Computed values

mBEEF predicts that SrPt2P2 (I4/mmm, tetragonal) has a calculated E_gap of 0.00 eV.

DFT (PBEsol) predicts that Hf4Ru3Co (Pmmm, orthorhombic) (+1% (001) biaxial strain) has a first-shell Co bond distance (max.) of 2.785 Å and an out-of-plane strain ε⊥ for the (001) orientation of -0.968 %.

DFT (PBEsol) predicts that MnPd2Al4 (R-3m, rhombohedral) (ferromagnetic) has a volume per atom of 14.8 Å³/atom.

DFT (r2SCAN) gives BeHg4Se3Te2 (Imm2, orthorhombic) a heat of formation of -0.26 eV atom⁻¹.

r2SCAN+D3(BJ) gives SiO2 (P21) (+1.5% shear strain between [100] and [010]) a hole conductivity effective mass (directional harmonic mean) of 2.581 m₀, an E(ε) − E(0) of 0.310 meV/atom and a shear stress τ of 0.410 GPa.

DFT (PBEsol) predicts that TiCoCu (I4mm, tetragonal) (+1.6% (001) biaxial strain) has an out-of-plane strain ε⊥ for the (001) orientation of -1.612 %.

SevenNet-0 (machine-learned potential) predicts that TiWIrCu (Pm, monoclinic) (remark: doubtful: it relaxed to a cell whose proportions differ from the given one's by over 8%) has a volume per atom of 14.3 Å³/atom.

DFT (r2SCAN) gives Au5NiP (P4/mmm, tetragonal) a heat of formation of 0.20 eV atom⁻¹.

DFT (PBEsol) gives NbMoSi3C5 (P3m1, trigonal) a heat of formation of 0.05 eV atom⁻¹.

PBEsol+SOC predicts that PbMoF6 (P312, trigonal) has a maximum local spin moment of 1.666 μ_B and a maximum magnitude of the site-projected orbital moment of 0.253 μ_B.

DFT (PBEsol) gives CePt (R-3m, rhombohedral) a heat of formation of -0.39 eV atom⁻¹. Experiment gives CePt (Cmcm) a formation enthalpy of -207.6 kJ/mol (298 K, high temperature calorimetry).

DFT (PBEsol) gives KMg4PAs2 (P4/mmm, tetragonal) (1 GPa) a calculated minimum direct band gap of 1.038 eV.

DFT (r2SCAN) predicts that Pd8Ni3Pt (P1, triclinic) (-1.6% axial strain in the [100] direction) has an average DOS within approximately ±0.4 eV of the Fermi level of 0.965 states/eV per atom, a spin polarization near the Fermi level of -44.66 %, a maximum local spin moment of 1.199 μ_B, an E(ε) − E(0) of 1.734 meV/atom and a longitudinal stress in uniaxial tension (+) or compression (−) of -2.354 GPa.

MACE-MPA-0 (machine-learned potential) predicts that Nb5B6 (Cmmm, orthorhombic) (-1% (001) biaxial strain) has a volume per atom of 10.8 Å³/atom.

DFT (LDA) gives Re3Pt12Cu (P4/mmm) an average DOS within approximately ±0.4 eV of the Fermi level of 1.156 states/eV per atom.

DD-r2SCANH predicts that C7H8Se (P21) (at 0.5 GPa) has a calculated minimum direct band gap of 5.580 eV.

r2SCAN+D3(BJ) gives VPt2SSe5 (Cm, monoclinic) a magnetization M of 0.11 μB/atom.

PET-OMAD-S (machine-learned potential) gives LaAu3As2 (C2/m) a lowest q = 0 optical phonon frequency ν_opt (minus sign if imaginary) of 29.26 1/cm.

PET-OMat-S (machine-learned potential) gives Mn4AuAl5 (P4/mmm) a bulk elastic modulus of 138 GPa.

hybrid DFT (HSE06) predicts that Fe2Al (P-3m1, trigonal) has a heat of formation of -0.20 eV atom⁻¹.

hybrid DFT (HSE06) gives ordered Pb3Cd2Se2Te0.5S2.5 (Pm, monoclinic) (-3% axial strain in the [100] direction) a calculated E_gap of 0.82 eV.

DFT (r2SCAN) gives Al8N3As4Sb (P3m1, trigonal) a calculated density of 3.842 g/cm³, a mean nearest-neighbour distance of 2.152 Å, a cell length a of 3.707 Å and a length of lattice vector c of 24.67 Å.

MACE-MPA-0 (machine-learned potential) gives ordered ZnVSe1.5S1.5 (Pm, monoclinic) a heat of formation of -0.65 eV atom⁻¹.

DFT (r2SCAN) gives Sr2ZrTiO6 (P21/c) (on the lattice of Sr2ZrSnO6) (remark: doubtful) a hole conductivity effective mass (directional harmonic mean) of 2.288 m₀.

DFT (LDA) predicts that MgAuP (P63/mmc) has an average DOS within approximately ±0.2 eV of the Fermi level of 0.168 states/eV per atom.

PET-OMat-S (machine-learned potential) predicts that EuGe2-type BaSi2 has a volume per atom of 25.7 Å³/atom. When it is measured, the volume is 25.20 Å³/atom (diffraction).

r2SCAN+rVV10 gives C3H3IO2 (Cmce, orthorhombic) (2 GPa) a calculated E_gap of 2.46 eV.

GFN1-xTB (tight binding) gives NbSe2 (P6_3/mmc, hexagonal) (-3% axial strain in the [1-100] direction) a volume per atom of 17.1 Å³/atom. As measured, unstrained NbSe2 (P-6m2) has a volume of 21.56 Å³/atom (diffraction).

PET-OMat-S (machine-learned potential) gives SnSe (P-6m2, hexagonal) a modulus of rigidity (Hill average) of 11.58 GPa, an E_Hill of 31.82 GPa, a single-crystal elastic constant C11 of 44.12 GPa, a single-crystal elastic constant C12 of 35.10 GPa, a single-crystal elastic constant C13 of 33.84 GPa and a single-crystal elastic constant C33 of 113.3 GPa. Experimentally, SnSe (α, Pnma) has a shear modulus of 16 GPa and a Young's modulus of 39 GPa.

DFT (PBEsol) gives ScZrTaO6 (P-31c, trigonal) (cell parameters taken from ScTiTaO6) a bulk elastic modulus of 234 GPa.

DFT (PBEsol) gives Sn7C7Si2 (P3m1, trigonal) a heat of formation of 1.04 eV atom⁻¹.

HISS+SOC gives LuHgSn2 (P4/nmm, tetragonal) (cell parameters taken from LuGaSn2) a calculated E_gap of 0.00 eV.